{"formula": "ZrSi2", "sg": "Cmcm", "case": "(131) surface", "xc": "r²SCAN", "surface energy per unit area [J/m²]": 1.61}
{"formula": "Al17O21N3", "sg": "#1", "xc": "HSE06", "ΔEf [eV per atom]": -2.86}
{"formula": "Ta5Sb4", "sg": "I4/m", "case": "(120) surface", "xc": "r²SCAN", "remark": "perhaps lowered by a distortion", "surface energy per unit area [J/m²]": 0.98}
{"formula": "HgZnGe2As4", "sg": "#82", "case": "temperature: 300", "xc": "HSE06+D3", "lattice thermal conductivity along the c axis at 300 K (BTE, HSE06) [W/(m K)]": 5.35}
{"formula": "(11-1) YZn11Al surface", "sg": "#12", "xc": "r²SCAN", "surface energy per unit area [J/m²]": 1.01}
{"formula": "Sb5O7I", "sg": "#34", "xc": "an independent-particle absorption spectrum (r²SCAN, shifted to HSE06's gap)", "calculated offset of the absorption edge above Eg [eV]": 0.10, "Δn(589 nm)": 0.052, "n(589 nm)": 2.22, "expt.": "Sb5O7I (2MA (beta), Pc): size of the birefringence = 0.035 (at 632.8 nm, 298 K, in the a-c plane); Sb5O7I (2MC (alpha), P21/c): refractive index = 2.25 (n1, first main vibration direction in the a-c plane)"}
{"formula": "LiHf3Se6", "sg": "#162", "xc": "r²SCAN+rVV10", "G-modulus [GPa]": 29, "Young's modulus [GPa]": 71}
{"formula": "ScV2O6", "sg": "Cm", "xc": "r²SCAN+U", "remark": "without LO-TO splitting", "ω_max(Γ) [cm^-1]": 896}
{"formula": "monazite-type bismuth phosphate", "sg": "#14", "xc": "r²SCAN", "ΔEf [eV per atom]": -2.09, "expt.": "formation enthalpy = -1173 kJ/mol, or -2.026 eV/atom (monoclinic)"}
{"formula": "stannite CuZn2GaSe4", "xc": "HSE06", "minimum vertical separation between the two lowest conduction bands near the CBM (HSE06, up to 5 eV) [eV]": 1.36}
{"formula": "WMnB2", "sg": "#38", "xc": "r²SCAN", "net magnetization [Bohr magnetons per atom]": 0.00}
{"formula": "YRhGa3Ge", "sg": "I4/mmm", "case": "(114) surface", "xc": "r²SCAN", "workfunction [eV]": 4.06}
{"formula": "ullmannite-type IrSbSe", "sg": "#198", "xc": "r²SCAN", "ion-clamped dielectric constant (r²SCAN)": 15.77}
{"formula": "Y5Cu2Bi", "sg": "#140", "xc": "r²SCAN", "mass density [g/cm^3]": 6.26, "signed distance to the hull of all other phases (positive above) [meV atom⁻¹]": 2, "cohesive energy [eV per atom]": 4.25, "density of states at the Fermi level [per eV per atom]": 0.95}
{"formula": "MgHgSe2", "sg": "#122", "case": "temperature: 300", "xc": "r²SCAN+rVV10", "κL along the highest-κ direction at 300 K (r2SCAN, BTE) [W/(m K)]": 0.68, "mean κ_lat at 300 K with no phonon–isotope scattering (r2SCAN phonon BTE) [W/(m K)]": 0.64, "r2SCAN BTE 4ph share of heat-carrying phonon scattering at T = 300 K [%]": 40.0, "κ-weighted median phonon MFP (r2SCAN, BTE, 300 K) [nm]": 7.3, "lattice thermal conductivity along the a axis at 300 K from the Boltzmann transport equation with r2SCAN [W/(m K)]": 0.60, "phonon thermal conductivity along b at 300 K from r²SCAN Boltzmann transport calculations [W/(m K)]": 0.60}
{"formula": "LaCuO3", "sg": "#221", "xc": "r²SCAN+U", "calculated Eg^dir [eV]": 1.04}
{"formula": "α-strontium metatantalate", "case": "temperature: 300, mass of: Sr, mass: 20.0", "xc": "Boltzmann equation in r²SCAN, with Sr's mass set to 20", "average lattice thermal conductivity at 300 K (BTE, r2SCAN) with the atomic mass of one element changed [W/(m K)]": 6.24, "largest eigenvalue of κ_lat (r2SCAN, phonon BTE, T = 300 K, one element's mass altered) [W/(m K)]": 10.62, "κ_lat along the lowest-conductivity axis (T = 300 K, BTE, r²SCAN, mass of one atomic species changed) [W/(m K)]": 3.79, "lattice thermal conductivity anisotropy κ_max/κ_min at 300 K with one element's mass changed (BTE, r2SCAN)": 2.80, "r2SCAN BTE isotope-pure κph at T = 300 K, averaged over directions, with one element assigned a different mass [W/(m K)]": 6.29, "average phonon linewidth-to-frequency ratio at 300 K from the r2SCAN Boltzmann transport equation with the mass of one element modified [%]": 2.05}
{"formula": "Hg4In2O7", "sg": "P63/mmc", "xc": "HSE06", "calculated E_gap [eV]": 0.00}
{"formula": "Mg2Ge2AsP3", "sg": "C2", "xc": "r²SCAN+rVV10", "G-modulus [GPa]": 33, "Young's modulus [GPa]": 85}
{"formula": "Pt3Cd2In2", "sg": "R-3m", "xc": "r²SCAN", "ΔEf [eV per atom]": -0.49}
{"formula": "Ca3Au2Bi2", "sg": "#71", "xc": "r²SCAN+rVV10", "cell volume per atom [Å³ per atom]": 28.1}
{"formula": "V2Si2O7", "sg": "#2", "xc": "Meep, on r²SCAN with the gap of HSE06", "ER of the wire-grid polarizer (WGP) at 193 nm [dB]": 5.7, "wire-grid transmittance T at λ = 193 nm [%]": 69}
{"formula": "Ca5ZnO6", "sg": "#12", "xc": "r²SCAN", "ΔEf [eV per atom]": -2.91}
{"formula": "Ti2PtGa", "sg": "#139", "xc": "r²SCAN", "calculated E_gap [eV]": 0.00}
{"formula": "cubic barium stannate", "xc": "PBEsol, harmonic", "softest optical mode frequency at q = 0 in GGA-PBEsol (negative if unstable) [cm^-1]": 121, "ω_max(Γ) (PBEsol, no NAC) [cm^-1]": 611, "PBEsol frequency of the softest cell-doubling mode (negative values denote imaginary modes) [cm^-1]": -51, "most negative phonon frequency (PBEsol, 0 if no imaginary modes) [cm^-1]": -51, "maximum lattice vibrational frequency at the PBEsol level [cm^-1]": 742, "octahedral rotation mode frequency in PBEsol (negative values denote imaginary frequencies) [cm^-1]": -51, "expt.": "highest zone-centre phonon = 723 cm⁻¹ (cubic perovskite, single crystal, LO3 mode, flux-grown, far-IR spectroscopy)"}
{"formula": "tricalcium aluminate", "sg": "#139", "xc": "r²SCAN+rVV10 with independent particles and HSE06's gap", "Abbe coefficient": 51.1, "spread of the absorption onset energy E_onset between polarisations [eV]": 0.54, "high-frequency dielectric constant ε∞ in the independent-particle approximation": 3.20, "theoretical maximum solar cell efficiency for a film 500 nm thick [%]": 0.0, "α(589 nm) [per μm]": 0.00}
{"formula": "Mg3WN4", "sg": "Pmn21", "xc": "HSE06", "net magnetization [Bohr magnetons per atom]": 0.00}
{"formula": "(105) paraelectric strontium bismuth tantalate surface", "sg": "#139", "xc": "r²SCAN", "surface energy per unit area [J/m²]": 0.97}
{"formula": "K2SnSb", "sg": "Pbcm", "xc": "r²SCAN", "root-mean-square Fermi speed ⟨v_F²⟩^(1/2) [10⁵ m/s]": 6.39}
{"formula": "perovskite KZnF3", "sg": "Pm-3m", "case": "temperature: 300", "xc": "Boltzmann equation in the hybrid HSE06", "orientationally averaged κph at T = 300 K from the BTE with HSE06 force constants [W/(m K)]": 2.96, "HSE06 Boltzmann-transport lattice thermal conductivity κl along the poorest-conducting direction at 300 K [W/(m K)]": 2.96, "ratio of κL along the most conductive direction to that along the least conductive at 300 K (Boltzmann transport, HSE06)": 1.00, "mode-averaged relative phonon linewidth ⟨Γ/ω⟩ (HSE06 + BTE, 300 K) [%]": 7.36, "proportion of lattice thermal conductivity due to interband phonon tunnelling at 300 K (Boltzmann transport, HSE06) [%]": 14.70, "expt.": "thermal conductivity = 5.5 W/(m K) (295 K)"}
{"formula": "Ag2CdSiTe4", "sg": "#121", "case": "temperature: 300, bands: hse06, carriers: holes, doping: 19", "xc": "r²SCAN's bands fitted to HSE06's (with spin-orbit coupling)", "SOC-included HSE06 gap of the input bands [eV]": 0.90}
{"formula": "Y3ScO6", "sg": "#148", "xc": "r²SCAN", "cell volume per atom [Å³ per atom]": 14.1}